Calculated properties

- copper aluminium diselenide (R3m, no. 160): MACE-MPA-0 (machine-learned potential) atomic volume 22 Å³ per atom [measured: CuAlSe2 (I-42d): volume 21.54 Å³/atom (diffraction)]
- Sr₃Zn₃Si₂Ge (R32, no. 155): PET-OMat-S (machine-learned potential) bulk modulus B 47 GPa
- Ta₂Re₅ (C2/m, no. 12): PET-OMAD-S (machine-learned potential) bulk modulus B 308 GPa
- MgNb₂S₄ (Pnnm, no. 58): GGA-PBEsol m_h* (harmonic average over directions) 0.549 m₀, VRH shear modulus G 59.11 GPa, E_Hill 146.1 GPa, Poisson's ratio (Voigt–Reuss–Hill average) 0.236, longitudinal acoustic velocity (polycrystalline average) 6.131 km/s
- Ge₇Si₃ (I4̄m2, no. 119), neutral vacant Si site (VSi) (site 1 of 2), 50 atoms/cell: PBE0 (remark: doubtful) calculated widest gap in the density of states around E_F 0.307 eV, total magnetic moment per cell 2 μB, largest local spin magnetic moment μ_spin 0.135 μB
- VIr3In2 (P4/mmm), (101) surface, 8.4 Å film: r²SCAN density of states N(E) averaged over approximately E_F ± 0.2 eV 0.692 states/eV per atom
- FeCo₅Ni₁₂ (Cmmm, no. 65), neutral vacant Co site (VCo) (site 3 of 3), 36 atoms/cell: HSE12s density of states N(E) averaged over approximately E_F ± 0.4 eV 0.293 states/eV per atom, degree of spin polarisation around E_F -22.70 %, total magnetic moment per cell 47.78 μB, largest local spin magnetic moment μ_spin 3.511 μB
- LaAg₂Zn₂ (I4/mmm, no. 139), (100) surface plane, 6.4 Å slab: GGA-PBEsol calculated band gap E_g 0.0 eV
- NaSr₂RuO₆ (P2₁/c, no. 14), neutral vacant Ru site (VRu), 40-atom supercell, referenced to the pure elements: SevenNet-0 (machine-learned potential) formation energy 11.2 eV
- TiTa₂NbC₄ (P4mm, no. 99), (110) surface plane, 4.4 Å slab: GGA-PBEsol density of states N(E) averaged over approximately E_F ± 0.2 eV 0.355 states/eV per atom
- La3Pt2CuIn3 (P-62m): GGA-PBEsol E_f -0.8 eV atom⁻¹
- ScHfIrCo (F-43m), (110) surface, 9.0 Å film: PET-OMat-S (machine-learned potential) surface energy per unit area 1.6 J/m2
- Na₅InS₄ (P2₁/m, no. 11): HSE length of lattice vector a 6.837 Å, lattice parameter b 8.760 Å, lattice parameter c 7.848 Å, mass density 2.530 g/cm^3, ⟨d_NN⟩ 2.626 Å, angle between the a and c axes of the conventional cell 91.32 °
- Ir6InAl (P4/mmm), neutral Al-on-Ir antisite (next to 4 Al and 8 Ir), 32-atom cell, from the pure elements: PET-OMat-S (machine-learned potential) formation energy -1.5 eV
- W2MoVTe8 (Pmm2): r²SCAN+rVV10 density of states N(E) averaged over approximately E_F ± 0.4 eV 0.323 states/eV per atom, degree of spin polarisation around E_F -16.58 %, largest local spin magnetic moment μ_spin 1.238 μB
- InAl₃P₂Sb₂ (R3m, no. 160), (112̄0) surface plane, 6.3 Å slab: PBEsol+D3 calculated band gap E_g 0.2 eV
- Au3Al3Se5S (Cm): HISS calculated band gap E_g 2.3 eV
- Ti₇PtAg₄ (C2/m, no. 12): EAM (force field) (remark: doubtful: it relaxed to a cell whose proportions differ from the given one's by over 8%) VRH shear modulus G 29.60 GPa, E_Hill 81.42 GPa, Γ-point frequency of the computational cell's topmost phonon branch 274.9 cm⁻¹, ΔE_mix vs. Cmmm Pt₂Ag and Cmmm Ti₂Ag 18.81 meV/atom, Poisson's ratio (Voigt–Reuss–Hill average) 0.375, longitudinal acoustic velocity (polycrystalline average) 4.415 km/s
- Cs₂RhF₄Cl₂ (I4/mmm, no. 139), neutral vacant Cl site (VCl), 36 atoms/cell: r²SCAN+D3(BJ) total magnetic moment per cell 3 μB, largest local spin magnetic moment μ_spin 0.599 μB
- Ba₂ScZrO₆ (Fm3̄m, no. 225), C replacing O (CO), 1-in-18 replacement: r²SCAN (remark: doubtful) substitution energy E_sub 3.2 eV
- V₆CoPd (Pm3̄, no. 200), neutral vacant Pd site (Va(Pd)), 32 atoms/cell: BLYP density of states N(E) averaged over approximately E_F ± 0.4 eV 1.259 states/eV per atom
- AlB₃N₂P₂ (Cm, no. 8), two-dimensional crystal, layer count 2: HSE12 absorbed-to-incident intensity ratio I_abs/I_0 at 589 nm (free-standing film) 0.000 %, absorbed-to-incident intensity ratio I_abs/I_0 at 193 nm (free-standing film) 23.56 %
- Zr₇TaC₄N₄ (Pm, no. 6): r²SCAN length of lattice vector a 7.797 Å, lattice parameter b 3.214 Å, lattice parameter c 7.864 Å
- MgCd₄Se₅ (I4̄, no. 82): HISS calculated widest gap in the density of states around E_F 2.318 eV, calculated highest occupied to lowest unoccupied eigenvalue gap 2.318 eV
- VMo (Pmmn, no. 59), (100) surface plane, 9.2 Å slab: HSE density of states N(E) averaged over approximately E_F ± 0.2 eV 0.714 states/eV per atom
- ZrPd₃ (I4/mmm, no. 139), (100) surface plane, 7.9 Å slab: r²SCAN+rVV10 workfunction 4.2 eV
- KCNS (Pbcm, no. 57), (010) surface plane, 13.1 Å slab: HSE06@PBE valence band maximum below the vacuum level 6.7 eV
- Hf₂Zr₂NbN₅ (Imm2, no. 44), (010) surface plane, 6.8 Å slab: HSE workfunction 2.1 eV
- LaYSi₂O₇ (C2, no. 5): r²SCAN (remark: doubtful: the cell and its end members may not have kept one structure) ΔE_mix vs. C2/m Y₂Si₂O₇ and C2/m La₂Si₂O₇ -3.424 meV/atom
- Cr₃Al (Pm3̄n, no. 223), Sn replacing Al (SnAl), 1-in-8 replacement: GGA-PBEsol density of states N(E) averaged over approximately E_F ± 0.4 eV 0.682 states/eV per atom
- NaAuO2 (P21/m), Li substituting for Na, 1 in 8: GGA-PBEsol substitution energy E_sub 0.1 eV
- YNi2Zn3 (P6/mmm), neutral Y-on-Ni antisite, 36-atom cell: r²SCAN+rVV10 density of states N(E) averaged over approximately E_F ± 0.4 eV 0.528 states/eV per atom